* HfTiVTe6 [P3m1]: PBE+D3(BJ) magnetic moment 0.13 Bohr magnetons per atom
* orthorhombic silicon diselenide [Ibam]: PBE+D3(BJ) volume per atom 27.1 Å3/atom [measured: volume = 28.25 Å³/atom (diffraction)]
* spinel ZnIn2O4 [Fd-3m], +2% uniaxial strain along [111]: GGA-PBE cell length a 9.082 Å, ρ_calc 6.368 g cm⁻³, mean nearest-neighbour (NN) spacing 2.107 Å, smallest first-neighbour distance of oxygen 2.059 Å, longest O bond length in the first coordination shell 2.216 Å, mean transverse strain ε_trans -0.544 %
* ordered Ba0.5Sr0.5RuO3 [Amm2]: SevenNet-l3i5 (machine-learned potential) (remark: without LO-TO splitting) top zone-centre optical mode 549 cm^-1